Calculated properties

compound, symmetry, case, functional, remark, V/N [Å³/atom], measured
HfMnB, P6̄2m, -, MACE-MPA-0 (machine-learned potential), -, 12.0, -
CoMnP, Pnma, -, SevenNet-l3i5 (machine-learned potential), -, 11.3, volume = 11.64 Å³/atom (diffraction)
HgBe₃S₂Te₂, P3m1, -, PBEsol, -, 20.9, -
BiSbTe3, Immm, -, MACE-MPA-0 (machine-learned potential), -, 33.4, -
CsVBr₃, P6₃/mmc, -1.5% equibiaxial strain in (0001), PBEsol, -, 30.1, unstrained CsVBr3 (P63/mmc): volume = 31.36 Å³/atom (diffraction)
2H-CuGaO₂, -, -1% equibiaxial strain in (0001), PBE, -, 11.3, unstrained CuGaO2 (R-3m): volume = 11.32 Å³/atom (diffraction)
PtNiSi₂, Pmn2₁, -, PET-OMat-S (machine-learned potential), -, 13.8, -
hexagonal Gd2O3, P-3m1, -, MACE-MPA-0 (machine-learned potential), -, 14.4, Gd2O3 (Ia-3): volume = 15.70 Å³/atom (diffraction)
tetragonal Tl₂Ba₂CuO₆, -, +1.5% equibiaxial strain in (100), MACE-MPA-0 (machine-learned potential), -, 17.0, unstrained Tl2Ba2CuO6 (Cmce): volume = 15.87 Å³/atom (diffraction)
RuPdNi2Ge4, Pm, +1% biaxial strain in the (001) plane, PBEsol, -, 14.3, -
WS₃, P4/nmm, at a pressure of 2 GPa, GFN1-xTB (tight binding), doubtful: it relaxed to a cell whose proportions differ from the given one's by over 8%, 25.7, -
NbAlBi, Cc, -, PET-OMat-S (machine-learned potential), -, 22.2, -
Pb2HfTiO6, Fm-3m, +2.25% biaxial strain in the (001) plane, SevenNet-l3i5 (machine-learned potential), -, 13.8, -
Ge7Sn, Cm, -, GFN1-xTB (tight binding), -, 25.2, -
V₃B₄, Immm, -1.6% equibiaxial strain in (001), PBEsol, -, 8.2, "unstrained V3B4 (Immm): volume = 8.62 Å³/atom (295 K, diffraction)"
In₂AuSb₃, Imm2, -, PET-OMat-S (machine-learned potential), -, 34.3, -